{"compound": "Sn3(BO3)2", "space_group": "R-3c", "method": "r²SCAN+rVV10", "E_form [eV atom⁻¹]": -1.79}
{"compound": "Ba3Nb6Si4O26", "space_group": "P31m", "experimental value": "Ba3Nb6Si4O26 (P-62m): volume = 14.19 Å³/atom (diffraction)", "method": "PBE0", "volume per atom [Å³/atom]": 14.1}
{"compound": "Ag2CdGeS4", "space_group": "Pmn21", "method": "DFT-r2SCAN", "ε_inf": 6.30, "lowest zone-center optical phonon frequency [cm-1]": 29, "highest zone-centre vibrational frequency including the LO shift [cm-1]": 402}
{"compound": "Li2Ba3CuAs3", "space_group": "P-6m2", "system": "gap: HSE06, wavelength: 589, thickness: 500", "method": "PBE with independent particles and HSE06's gap", "electronic contribution to the relative permittivity at the independent-particle level": 10.07}